{"compound": "MgAlInHfO6", "space_group": "R3", "method": "BLYP", "calculated electronic band gap [eV]": 3.74}
{"compound": "Ba2YNbO6", "space_group": "Fm-3m", "system": "+2.4% biaxial strain in the (001) plane", "experiment": "unstrained Ba2YNbO6 (Fm-3m): band gap 3.8 eV (powder, diffuse reflectance)", "method": "GW (G0W0@PBEsol)", "calculated electronic band gap [eV]": 4.34}